Calculated properties

crystal	space group	system	method	result	measured
NbO5P	Imm2	-	r2SCAN, harmonic	lowest optical phonon at Γ (negative if imaginary) by r2SCAN 41 cm⁻¹; highest phonon at Γ without the LO shift by r2SCAN 1088 cm⁻¹; lowest phonon among the waves that double the cell (negative if imaginary) by r2SCAN 69 cm⁻¹; most imaginary phonon (negative, or 0 if there is none) by r2SCAN 0 cm⁻¹; top of the phonon spectrum by r2SCAN 1221 cm⁻¹; mean phonon frequency by r2SCAN 490 cm⁻¹	-
SbIO6	R-3	element: Sb	r2SCAN+rVV10, harmonic	lowest optical phonon at Γ (negative if imaginary) by r2SCAN 219 cm⁻¹; highest phonon at Γ without the LO shift by r2SCAN 832 cm⁻¹; lowest phonon among the waves that double the cell (negative if imaginary) by r2SCAN 93 cm⁻¹; most imaginary phonon (negative, or 0 if there is none) by r2SCAN 0 cm⁻¹; top of the phonon spectrum by r2SCAN 864 cm⁻¹; mean phonon frequency by r2SCAN 420 cm⁻¹	-
RbPdTlP2	Cmcm	element: Rb	r2SCAN, harmonic	lowest optical phonon at Γ (negative if imaginary) by r2SCAN 18 cm⁻¹; highest phonon at Γ without the LO shift by r2SCAN 500 cm⁻¹; lowest phonon among the waves that double the cell (negative if imaginary) by r2SCAN 8 cm⁻¹; most imaginary phonon (negative, or 0 if there is none) by r2SCAN 0 cm⁻¹; top of the phonon spectrum by r2SCAN 500 cm⁻¹; mean phonon frequency by r2SCAN 137 cm⁻¹	-
CsBi2ClF6	Imm2	-	r2SCAN+rVV10, harmonic	lowest optical phonon at Γ (negative if imaginary) by r2SCAN 35 cm⁻¹; highest phonon at Γ without the LO shift by r2SCAN 452 cm⁻¹; lowest phonon among the waves that double the cell (negative if imaginary) by r2SCAN 16 cm⁻¹; most imaginary phonon (negative, or 0 if there is none) by r2SCAN 0 cm⁻¹; top of the phonon spectrum by r2SCAN 491 cm⁻¹; mean phonon frequency by r2SCAN 192 cm⁻¹	-
V2ZrH3	R-3m	element: H	r2SCAN, harmonic	lowest optical phonon at Γ (negative if imaginary) by r2SCAN 150 cm⁻¹; highest phonon at Γ without the LO shift by r2SCAN 1588 cm⁻¹; lowest phonon among the waves that double the cell (negative if imaginary) by r2SCAN 109 cm⁻¹; most imaginary phonon (negative, or 0 if there is none) by r2SCAN 0 cm⁻¹; top of the phonon spectrum by r2SCAN 1589 cm⁻¹; mean phonon frequency by r2SCAN 774 cm⁻¹	-
BeZrB	P6_3/mmc	-	r2SCAN, harmonic	lowest optical phonon at Γ (negative if imaginary) by r2SCAN 196 cm⁻¹; highest phonon at Γ without the LO shift by r2SCAN 698 cm⁻¹; lowest phonon among the waves that double the cell (negative if imaginary) by r2SCAN 130 cm⁻¹; most imaginary phonon (negative, or 0 if there is none) by r2SCAN 0 cm⁻¹; top of the phonon spectrum by r2SCAN 698 cm⁻¹; mean phonon frequency by r2SCAN 413 cm⁻¹	-
monoclinic TaLaO4	-	-	r2SCAN, harmonic	lowest optical phonon at Γ (negative if imaginary) by r2SCAN 31 cm⁻¹; highest phonon at Γ without the LO shift by r2SCAN 866 cm⁻¹; lowest phonon among the waves that double the cell (negative if imaginary) by r2SCAN 24 cm⁻¹; most imaginary phonon (negative, or 0 if there is none) by r2SCAN 0 cm⁻¹; top of the phonon spectrum by r2SCAN 867 cm⁻¹; mean phonon frequency by r2SCAN 333 cm⁻¹	highest zone-centre phonon 832 cm⁻¹ (polycrystal, 97.5% dense, infrared reflectivity fit)
MoLiO2	P-1	-	r2SCAN, harmonic	lowest optical phonon at Γ (negative if imaginary) by r2SCAN 208 cm⁻¹; highest phonon at Γ without the LO shift by r2SCAN 688 cm⁻¹; lowest phonon among the waves that double the cell (negative if imaginary) by r2SCAN 60 cm⁻¹; most imaginary phonon (negative, or 0 if there is none) by r2SCAN 0 cm⁻¹; top of the phonon spectrum by r2SCAN 761 cm⁻¹; mean phonon frequency by r2SCAN 394 cm⁻¹	-
RhRuSb2	Pmc2_1	element: Sb	r2SCAN+rVV10, harmonic	lowest optical phonon at Γ (negative if imaginary) by r2SCAN 87 cm⁻¹; highest phonon at Γ without the LO shift by r2SCAN 257 cm⁻¹; lowest phonon among the waves that double the cell (negative if imaginary) by r2SCAN 62 cm⁻¹; most imaginary phonon (negative, or 0 if there is none) by r2SCAN 0 cm⁻¹; top of the phonon spectrum by r2SCAN 259 cm⁻¹; mean phonon frequency by r2SCAN 160 cm⁻¹	-
RaPb2F6	Immm	-	r2SCAN, harmonic	lowest optical phonon at Γ (negative if imaginary) by r2SCAN 33 cm⁻¹; highest phonon at Γ without the LO shift by r2SCAN 311 cm⁻¹; lowest phonon among the waves that double the cell (negative if imaginary) by r2SCAN 21 cm⁻¹; most imaginary phonon (negative, or 0 if there is none) by r2SCAN 0 cm⁻¹; top of the phonon spectrum by r2SCAN 328 cm⁻¹; mean phonon frequency by r2SCAN 154 cm⁻¹	-
VNaO3	R-3	-	r2SCAN, harmonic	lowest optical phonon at Γ (negative if imaginary) by r2SCAN 179 cm⁻¹; highest phonon at Γ without the LO shift by r2SCAN 850 cm⁻¹; lowest phonon among the waves that double the cell (negative if imaginary) by r2SCAN 73 cm⁻¹; most imaginary phonon (negative, or 0 if there is none) by r2SCAN -67 cm⁻¹; top of the phonon spectrum by r2SCAN 884 cm⁻¹	-
BiSbBr2	C2/m	-	r2SCAN+D4, harmonic	lowest optical phonon at Γ (negative if imaginary) by r2SCAN 29 cm⁻¹; highest phonon at Γ without the LO shift by r2SCAN 187 cm⁻¹; lowest phonon among the waves that double the cell (negative if imaginary) by r2SCAN 8 cm⁻¹; most imaginary phonon (negative, or 0 if there is none) by r2SCAN 0 cm⁻¹; top of the phonon spectrum by r2SCAN 187 cm⁻¹; mean phonon frequency by r2SCAN 93 cm⁻¹	-